A15 V3Sb / GAM / atomic volume: 15 Å^3/atom [experimental value: volume 15.07 Å³/atom (diffraction)]
orthorhombic SrCu3Ag2 (space group Imm2, No. 44) / PBEsol / atomic volume: 18 Å^3/atom
monoclinic Hf2ZnN (space group C2/m, No. 12) / HSE12s / atomic volume: 16 Å^3/atom
tetragonal RbTl2NbSe4 (space group I-42m, No. 121), external pressure of 2 GPa / TM / atomic volume: 29 Å^3/atom
cubic SiC2As4 (space group Pn-3m, No. 224) / PBEsol / atomic volume: 69 Å^3/atom
hexagonal TiCoGe (space group P-62m, No. 189), biaxial ε_∥ = +3.6%, (0001) plane / r2SCAN (remark: doubtful) / atomic volume: 14 Å^3/atom
rhombohedral YSc2AlN4 (space group R-3m, No. 166), external pressure of 3 GPa / r2SCAN / atomic volume: 11 Å^3/atom
rhombohedral MgTa2C (space group R-3m, No. 166) / MS0 / atomic volume: 16 Å^3/atom
KCuS (space group P63/mmc) / LDA / atomic volume: 20 Å^3/atom
SrPt3In2 (space group P6/mmm) / r2SCAN / atomic volume: 21 Å^3/atom
hexagonal ScSCl (space group P-6m2, No. 187) / HSE06+D3 / atomic volume: 26 Å^3/atom
NbVAu2 (space group P4/mmm), +0.75% biaxial strain in the (110) plane / PET-OMat-S (machine-learned potential) / atomic volume: 17 Å^3/atom
orthorhombic VIr3 (space group Pmmn, No. 59) / LDA / atomic volume: 14 Å^3/atom [experimental value: VIr3 (Pm-3m): volume 13.83 Å³/atom (diffraction)]
tetragonal CdHgZn2Te4 (space group P-42m, No. 111) / Stillinger-Weber (force field) / atomic volume: 31 Å^3/atom
CuAu2AgIn (space group P3m1) / PBEsol / atomic volume: 18 Å^3/atom
hexagonal Ca2Cu2SiGe (space group P-6m2, No. 187) / PBEsol / atomic volume: 20 Å^3/atom
Mg2PtAl (space group P63/mmc) / SevenNet-0 (machine-learned potential) / atomic volume: 18 Å^3/atom
hexagonal La2O3, +3% [11-20] uniaxial strain / optB88-vdW / atomic volume: 17 Å^3/atom [experimental value: unstrained La2O3 (Ia-3): volume 18.62 Å³/atom (diffraction)]
MoAs2 (space group P-6m2) / PBEsol / atomic volume: 18 Å^3/atom [experimental value: MoAs2 (C2): volume 16.77 Å³/atom (diffraction)]
delafossite CuAlO2 (space group R-3m, No. 166), biaxial ε_∥ = +1%, (10-10) plane / PBEsol / atomic volume: 10 Å^3/atom [experimental value: unstrained CuAlO2 (R-3m): volume 10.04 Å³/atom (diffraction)]
RbCsI2O6 (space group Pm) / PBEsol / atomic volume: 19 Å^3/atom
2H-WSe2 (space group P6_3/mmc, No. 194), biaxial ε_∥ = +1.5%, (0001) plane / optB88-vdW / atomic volume: 22 Å^3/atom [experimental value: unstrained WSe2 (P63/mmc): volume 20.26 Å³/atom (diffraction)]
rhombohedral BaInPdCd (space group R3m, No. 160) / r2SCAN+SOC / atomic volume: 29 Å^3/atom
tetragonal Ti3B2 (space group P4/mbm, No. 127) / r2SCAN / atomic volume: 12 Å^3/atom